Computed values

Within PET-OMat-S (machine-learned potential), Al$_{2}$Cu$_{2}$ZnSe$_{6}$ in P1 is found to have a bulk modulus of 38 GPa.
simple hexagonal Si in P6/mmm (started as Cmcm) was studied in GFN1-xTB (tight binding), where its volume equals 16.6 Å³ per atom. In the lab, Si (Fd-3m) shows a volume of 20.02 Å³/atom (300 K, diffraction).
Co$_{7}$Nb$_{2}$ in C2/m ((100) in-plane biaxial strain of +0.8%) was studied in PBEsol, where its longest distance from Co to its first shell of neighbours equals 2.756 Å and its strain normal to the (100) plane equals -1.130 %.
ordered Ga$_{0.6}$Al$_{0.4}$As in I$\bar{4}$m2 ((001) in-plane biaxial strain of +2%) was studied in PET-MAD-S 1.6 (machine-learned potential), where its energy relative to the unstrained cell equals 5.810 meV/atom and its mean in-plane stress, positive in tension equals 2.003 GPa.
Co$_{4}$FeTi in F$\bar{4}$3m was studied in PBEsol+DMFT, where its largest lasting moment of a d shell in the paramagnet equals 2.578 μB and its largest instantaneous moment of a d shell equals 2.785 μB.
Within SevenNet-0 (machine-learned potential), Ni$_{2}$Co$_{3}$Pd$_{2}$ in R3m is found to have a volume of 12.5 Å³ per atom.
Within AM05, Ag$_{3}$Pt$_{2}$ in I4/mmm is found to have a computed band gap of 0.00 eV.
Within PBEsol+DMFT, ZrTaNb in P3m1 is found to have a largest lasting moment of a d shell in the paramagnet of 0.167 μB, a largest instantaneous moment of a d shell of 1.752 μB and a mass enhancement of the quasiparticles of 1.056.